First-principles data

Formula, Symmetry, System, Theory, Remark, Result, lab value
TaCuAg2S4, "P-42m, #111", temperature: 300, Boltzmann equation in the hybrid HSE06, -, "HSE06-BTE ⟨κ_l⟩ at 300 K 2.88 W m-1 K-1; lowest principal lattice thermal conductivity κ_lat at T = 300 K with the HSE06 hybrid functional 2.55 W m-1 K-1; lattice thermal conductivity anisotropy κ_max/κ_min at 300 K (HSE06) 1.4; mode-averaged phonon linewidth normalized by frequency at 300 K with the HSE06 hybrid functional 4.4 %; proportion of lattice thermal conductivity due to interband phonon tunnelling at 300 K (Boltzmann transport, HSE06) 2.54 %", -
In8Ag6Cu3Eu2, "R-3m, #166", -, "PBEsol, at 300 K with vibrations", -, atomic volume at 300 K with phonon contributions (PBEsol) 20.10 Å³ per atom, -
AgSr3HBrF3, "Imm2, #44", -, HSE, or more, largest principal hole effective mass (HSE06) 50 m₀; min[E_VB1(k) − E_VB2(k)] for the top two valence bands near the VBM (HSE06) 3.00 eV, -
Ta3NbTc4, Im-3m, spin-orbit: if heavy, "the Boltzmann equation for a metal (r2SCAN, scaled by Ziman's formula, with PBEsol's spin-orbit correction)", -, "phonon-limited resistivity at 77 K from the Ziman formula (r2SCAN, including any spin-orbit correction) 0.48 μΩ-cm", -
Al5Cu3Y2, "P4mm, #99", -, r²SCAN, -, "intrinsic (phonon-limited) resistivity along the easy transport direction at 300 K 11.81 μΩ-cm; resistivity anisotropy ρ_max/ρ_min 1.79; phonon-limited resistivity at 77 K from the Ziman formula (r2SCAN) 2.05 μΩ-cm; phonon-limited temperature coefficient of resistivity α (r2SCAN, 300 K) 0.372 % per K; r2SCAN Drude scattering time τ at 300 K 14.2 fs; plasma energy ħω_p (r2SCAN) 4.99 eV", -
Al4Ga3TlI16, "P2, #3", "gap: HSE06, wavelength: 193, period: 100, width: 30, height: 150", "r2SCAN with the gap of HSE06, with independent particles", -, real part of the film's complex refractive index at 193 nm 2.13; extinction coefficient κ of the film at a wavelength of 193 nm 1.25, -
SnPbSr2O6, "P21/c, #14", -, HSE, -, volume 13.9 Å³ per atom, -
Bi2SnS4, R-3m, "gap: HSE06, wavelength: 365, period: 100, width: 30, height: 150", an index that was given by hand, with an index that was given by hand, TM transmittance of the wire-grid polarizer at 365 nm 58 %; real part of the film's complex refractive index at 365 nm 4.02; extinction coefficient κ of the film at a wavelength of 365 nm 2.49, -
CuZrSiAs, "P4/nmm, #129", -, r²SCAN, -, magnetic moment 0.00 μB/atom, -
Se11S, C2, -, HSE, -, calculated band gap E_g 1.66 eV, -
MgTl4Te7, "P-421m, #113", -, r2SCAN+rVV10, -, crystallographic density D_x 7.57 g/cm^3; energy relative to competing phases 86 meV atom⁻¹; cohesive energy (E_coh) 2.67 eV/atom; density of states at the Fermi level 0.38 per eV per atom, -
ThBeO3, "Pm-3m, #221", -, r2SCANh, without LO-TO splitting, highest phonon wavenumber at q = 0 (without LO–TO splitting) 607 cm-1, -
Rb4Pd, P-3m1, -, r2SCAN+rVV10, -, volume 65.3 Å³ per atom, -
Ga5InN4, "P3m1, #156", -, r²SCAN, -, formation enthalpy -0.40 eV/atom, -
SnP2S6, "R3, #146", -, DD-r2SCANH with spin-orbit coupling, -, calculated band gap E_g 2.51 eV, "band gap = 2.3 eV (layered rhombohedral R3, single crystal, UV-Vis-NIR transmission)"
Sr2AuGe3, P6/mmm, -, "r2SCAN, with independent particles", -, extinction coefficient κ of the film at a wavelength of 365 nm 2.30; real part of the film's complex refractive index at 365 nm 2.67, -